{"compound": "rhombohedral SnSb3", "space_group": "R-3m, No. 166", "method": "revTPSS", "near-Fermi-level density of states (DOS, window half-width ≈ 0.2 eV) [states/eV per atom]": 0.350}
{"compound": "orthorhombic H4Hg2N2BrCl", "space_group": "Pmm2, No. 25", "system": "(001) biaxial strain, ε = -2.4%", "method": "LAK", "directionally averaged hole effective mass (harmonic mean) [m₀]": 0.842}
{"compound": "monoclinic PtS2 (platinum disulfide)", "space_group": "P21/c, No. 14", "method": "optB88-vdW", "V/N [Å3/atom]": 19.6, "lab value": "PtS2 (P-3m1): volume = 18.26 Å³/atom (diffraction)"}
{"compound": "HfGaS2", "space_group": "R-3m", "method": "r2SCAN meta-GGA", "near-Fermi-level density of states (DOS, window half-width ≈ 0.2 eV) [states/eV per atom]": 0.426, "average electron speed at the Fermi level [10⁵ m/s]": 5.706, "shear modulus (VRH average) [GPa]": 16.09, "modulus of elasticity (Hill average) [GPa]": 42.30, "elastic stiffness constant C11 [GPa]": 103.3, "elastic stiffness constant C12 [GPa]": 28.19}
{"compound": "trigonal HfMo3V2N6", "space_group": "P3m1, No. 156", "method": "DFT-LDA", "near-Fermi-level density of states (DOS, window half-width ≈ 0.4 eV) [states/eV per atom]": 0.446}
{"compound": "YSn2", "space_group": "Cmcm", "system": "+2.4% biaxial strain in the (001) plane, other dimensions held", "method": "DFT-LDA", "near-Fermi-level density of states (DOS, window half-width ≈ 0.2 eV) [states/eV per atom]": 0.458, "elastic strain energy [meV per atom]": 13.12, "mean in-plane normal stress in the tension-positive convention [GPa]": 3.330}
{"compound": "monoclinic AgScS2O8", "space_group": "C2/m, No. 12", "method": "r2SCAN meta-GGA", "V/N [Å3/atom]": 13.7}
{"compound": "rhombohedral Ti3V3MoFe", "space_group": "R-3, No. 148", "method": "DFT (PBEsol)", "V/N [Å3/atom]": 14.0}